Calculated properties

- C<sub>10</sub>H<sub>6</sub>Cl<sub>2</sub>N<sub>2</sub>S<sub>2</sub> (P-1), external pressure of 1 GPa: MGGAC (remark: doubtful) harmonic mean of the directional hole effective masses 5.388 m₀
- intermetallic BaCa<sub>3</sub>Au<sub>6</sub>Cu<sub>2</sub> (R3m): PBEsol mean atomic volume 20.3 A^3/atom
- CSe<sub>2</sub> (P4<sub>2</sub>/mnm), external pressure of 3 GPa: CHGNet 0.3.0+D3(BJ) (machine-learned potential) mean atomic volume 22.7 A^3/atom
- C<sub>6</sub>H<sub>5</sub>FN<sub>2</sub>S<sub>2</sub> (P2<sub>1</sub>/c): rVV10 frequency of the lowest Γ-point optical mode (negative values denote imaginary frequencies) 19.54 cm-1
- tetradymite (Bi<sub>2</sub>STe<sub>2</sub>): HSE06+D3 computed bandgap energy 0.73 eV [measured: band gap 0.22 eV (polycrystal, from the Seebeck coefficient against temperature)]
- W<sub>3</sub>MoO<sub>12</sub> (tungsten molybdenum oxide) (I4mm): r2SCAN cell parameter a 7.511 Å, length of lattice vector c 7.963 Å, calculated density 6.206 g/cc
- intermetallic Y<sub>2</sub>AuPd<sub>3</sub> (P4mm): r2SCAN (remark: doubtful) density of states within about 0.2 eV of the Fermi energy 0.379 states/eV per atom
- Ti5Ru6 (Immm): v2-sregTM computed bandgap energy 0.00 eV
- C<sub>5</sub>H<sub>5</sub>NO<sub>3</sub>S (P2<sub>1</sub>/c), external pressure of 2 GPa: r2SCAN+D3(BJ) (remark: doubtful) harmonic mean of the directional hole effective masses 7.757 m₀
- In5AsSb4 (R-3m), at 2 GPa: PET-MAD-S 1.6 (machine-learned potential) mean atomic volume 26.1 A^3/atom
- intermetallic VHg (R-3m): r2SCAN (remark: not the ground state; doubtful: it relaxed to a cell whose proportions differ from the given one's by over 8%) magnetic moment per atom 1.34 μB/atom
- bcc Ar (Im-3m): HSEsol (remark: doubtful) harmonic mean of the directional hole effective masses 3.660 m₀
- Ag<sub>2</sub>BaMgNb<sub>2</sub>O<sub>8</sub> (P-3): SevenNet-0 (machine-learned potential) mean atomic volume 15.4 A^3/atom
- VNi<sub>4</sub>S<sub>4</sub> (vanadium nickel sulfide) (I-42m): PBEsol second-order elastic constant C<sub>33</sub> 174.6 GPa, second-order elastic constant C<sub>44</sub> 45.76 GPa, Hill-averaged Poisson ratio 0.354, longitudinal wave velocity of the polycrystalline aggregate 6.021 km s⁻¹, polycrystalline transverse sound velocity 2.860 km s⁻¹, Debye temperature from elastic constants 390.9 K
- In4Al2P3As3 (P3m1): GAM mean atomic volume 26.2 A^3/atom
- Cr<sub>4</sub>N (chromium nitride) (Pm-3m): PBEsol+DMFT largest persistent d-electron local moment in the paramagnet 1.179 μB, max. d-shell μ<sub>inst</sub> 2.522 μB, m*/m<sub>band</sub> 1.733
- intermetallic Sc<sub>2</sub>Cu<sub>9</sub>Ga (P4/mmm): BEEF-vdW formation enthalpy -0.08 eV atom⁻¹
- C<sub>2</sub>N<sub>2</sub>O (Cmce): optPBE-vdW median optical transition energy 8.236 eV
- CaInVF<sub>6</sub> (calcium indium vanadium fluoride) (P312), uniaxial ε_[0001] = +2%, ε<sub>⊥</sub> = 0: HSE06 largest atomic spin magnetic moment 1.867 μB, strain energy 0.129 meV/atom, applied uniaxial stress (σ > 0 for tension) 0.531 GPa
- FeB-type MnB (Pnma), +1.5% biaxial strain in the (010) plane, other dimensions held: r2SCAN magnetic moment per atom 1.07 μB/atom [measured: unstrained MnB (Pnma): saturation moment per atom 0.96 μB (extrapolated to 0 K)]
- L12 CoPt<sub>3</sub>, uniaxially strained by +1% along [001]: HSE06 magnetic moment per atom 0.79 μB/atom [measured: unstrained Co0.25Pt0.75 (Pm-3m): saturation moment per atom 0.61 μB]
- Cl<sub>5</sub>Rb<sub>2</sub>SeV (I4mm): LDA (remark: doubtful: it includes the strain energy of another functional's geometry) formation enthalpy -1.67 eV atom⁻¹
- Gd2S3-type Y2O3 (Pnma): SevenNet-0 (machine-learned potential) formation enthalpy -3.47 eV atom⁻¹ [measured: Y2O3 (cubic, Ia-3): formation enthalpy -455.4 kcal/mol (298 K)]
- CsCa2BiO5 (Immm): mBJ (remark: doubtful) harmonic mean of the directional hole effective masses 2.304 m₀
- Sn2Ge2Si3 (R3m), -0.8% biaxial strain in the (0001) plane: SevenNet-l3i5 (machine-learned potential) mean atomic volume 25.0 A^3/atom
- HfSi (F-43m): HSE06 (remark: doubtful: it includes the strain energy of another functional's geometry) ΔE relative to Pnma 1411 meV/atom
- PbH4 (C2/c), at 2 GPa: WC computed minimum direct energy gap 3.580 eV
- Ca<sub>2</sub>Cu<sub>4</sub>GeS<sub>8</sub>Si (Amm2): HSE06 computed bandgap energy 2.63 eV
- HfZrMoN<sub>2</sub> (hafnium zirconium molybdenum nitride) (Cm): MACE-MPA-0 (machine-learned potential) frequency of the lowest Γ-point optical mode (negative values denote imaginary frequencies) 95.66 cm-1
- BaCu<sub>2</sub>TiS<sub>4</sub> (barium copper titanium sulfide) (I222), external pressure of 1.5 GPa: LDA electron effective mass m* 0.71 m₀
- LiZrCoSi (lithium zirconium cobalt silicide) (P4/nmm): PBEsol+DMFT largest persistent d-electron local moment in the paramagnet 0.420 μB, max. d-shell μ<sub>inst</sub> 1.425 μB, m*/m<sub>band</sub> 1.757
- intermetallic Hf<sub>5</sub>AlRh<sub>4</sub> (P4/mmm), external pressure of 3 GPa: r2SCAN density of states within about 0.2 eV of the Fermi energy 0.741 states/eV per atom